Computed values

beta-Li5AlO4 was studied in PBE0@PBE, where its calculated band gap equals 7.55 eV. wurtzite HgTe(10-10) surface (8.0 Å thick) was studied in r2SCAN+D4, where its calculated band gap equals 0.93 eV. In experiments on bulk HgTe (F-43m), the band gap is 0 eV (a semimetal, at an unstated temperature). Within PBE, LaZn2InAs(100) surface (No. 129) (4.7 Å thick) is found to have a calculated band gap of 0.00 eV. Within PBE, ordered CuInS0.5Te1.5 (No. 5) (remark: doubtful: the gap is so narrow that the bands may be crossed or inverted) is found to have a calculated band gap of 0.07 eV. ZnO(11-20) surface (8.2 Å thick) was studied in HSE06@PBE, where its calculated band gap equals 2.95 eV. Measurements on bulk ZnO (P63mc) find a band gap of 3.37 eV (300 K). ordered Hf0.25Zr0.5Ti0.25O2 (No. 121) was studied in PBE, where its calculated band gap equals 3.45 eV. ordered Ga2P0.5Sb0.5Bi (No. 121) was studied in HSE06, where its calculated band gap equals 0.00 eV. Within WC, In(100) surface (No. 139) (10.1 Å thick) is found to have a calculated band gap of 0.00 eV. As measured, bulk In (I4/mmm) has a band gap of 0 eV (a metal, no gap). The (010) surface of LaTaO4 (C2/c) (17.1 Å film) was studied in PBE0@PBE, where its calculated band gap equals 6.48 eV. Within r²SCAN, B4 MgS(10-10) surface (13.9 Å thick) is found to have a calculated band gap of 3.87 eV. Within PBE, WZ InP(11-20) surface (14.7 Å thick) is found to have a calculated band gap of 1.04 eV. Experiment gives InP (P63mc) a band gap of 1.42 eV (nanostructure, 300 K, photoluminescence). CuP2(001) surface (No. 14) (6.8 Å thick) was studied in PBE, where its calculated band gap equals 0.00 eV. In the lab, bulk CuP2 (P21/c) shows a band gap of 1.55 eV (optical absorption edge at room temperature). Within LDA, SnSiO4 (C2221) is found to have a calculated band gap of 2.81 eV. The (110) surface of zinc-blende CdSe (F-43m) (10.9 Å film) was studied in PBE, where its calculated band gap equals 1.18 eV. As measured, bulk CdSe (zincblende, F-43m) has a band gap of 1.7 eV (300 K). Within LDA, a (11-20)-oriented surface of gray antimony (Sb) (4.4 Å thick) is found to have a calculated band gap of 0.00 eV. Experimentally, bulk Sb (amorphous) has a band gap of 0.1 eV. A 2D form of Fe3NiS4 was studied in LDA (remark: doubtful), where its calculated band gap equals 0.00 eV.